{"compound": "h-BN", "space_group": "P63/mmc", "system": "+1.5% biaxial strain in the (0001) plane", "observed": "unstrained BN (hexagonal, P63/mmc): band gap 6.4 eV (approximate)", "method": "GW (G0W0@PBE)", "theoretical bandgap energy [eV]": 4.9}
{"compound": "half-Heusler LiInSn", "space_group": "F-43m", "method": "LDA", "theoretical bandgap energy [eV]": 0.0}
{"compound": "MoN4NbTaW", "space_group": "Pmm2", "system": "+4.5% [100]/[010] shear strain", "method": "GGA-PBEsol", "theoretical bandgap energy [eV]": 0.0}
{"compound": "AlInN2", "space_group": "R3m", "system": "+1% equibiaxial strain in (0001)", "observed": "Al0.5In0.5N (alloy, wurtzite, P63mc): optical gap 2.56 eV (film, sputtered on sapphire, degenerate n-type 10^20-10^21 cm-3, Burstein-Moss shifted)", "method": "HSE06@PBE", "theoretical bandgap energy [eV]": 1.9}
{"compound": "AlGaO3", "space_group": "Pmn2_1", "observed": "AlGaO3 (alloy, R-3c): band gap 6.45 eV (film, XPS energy-loss onset)", "method": "HSE06@PBE", "theoretical bandgap energy [eV]": 4.4}
{"compound": "HfO8TiZr2", "space_group": "Cm", "system": "under 8 GPa pressure", "method": "GGA-PBE", "theoretical bandgap energy [eV]": 2.9}
{"compound": "Br3I5Mg4", "system": "freestanding sheet, +1.5% in-plane biaxial strain", "method": "HSE06@PBE", "theoretical bandgap energy [eV]": 4.7}
{"compound": "orthorhombic zinc germanium dinitride", "system": "-1.5% equibiaxial strain in (001)", "observed": "unstrained ZnGeN2 (orthorhombic, Pna21): band gap 3.3 eV", "method": "revPBE", "theoretical bandgap energy [eV]": 2.0}
{"compound": "CuCrS2 (copper chromium disulfide)", "space_group": "R3m", "system": "ε_biax = +3% in the (0001) plane, all other strains zero", "observed": "CuCrS2 (R3m): band gap 0.83 eV (nanostructure, UV-vis-NIR absorption)", "method": "HSE", "theoretical bandgap energy [eV]": 1.1}
{"compound": "FeLa2NaO6", "space_group": "R-3", "system": "+2% equibiaxial strain in (11-20)", "method": "HSE", "theoretical bandgap energy [eV]": 2.3}
{"compound": "AlBSb2", "space_group": "R3m", "method": "vdW-DF-C09", "theoretical bandgap energy [eV]": 0.0}
{"compound": "MoSe2 (molybdenum(IV) selenide)", "system": "freestanding sheet", "method": "GGA-PBEsol", "theoretical bandgap energy [eV]": 1.6}
{"compound": "Br3HK4", "space_group": "P4/mmm", "method": "GGA-PBEsol", "theoretical bandgap energy [eV]": 3.1}
{"compound": "AgAu4CuSn6", "space_group": "P3m1", "system": "uniaxially strained by +1% along [0001]", "method": "GGA-PBEsol", "theoretical bandgap energy [eV]": 0.0}
{"compound": "B2FeNi", "space_group": "Imma", "method": "GGA-PBEsol", "theoretical bandgap energy [eV]": 0.0}
{"compound": "CdO6Sn2Zn", "space_group": "R3", "system": "uniaxially strained by +1.2% along [0001]", "method": "HSE06@PBE", "theoretical bandgap energy [eV]": 2.7}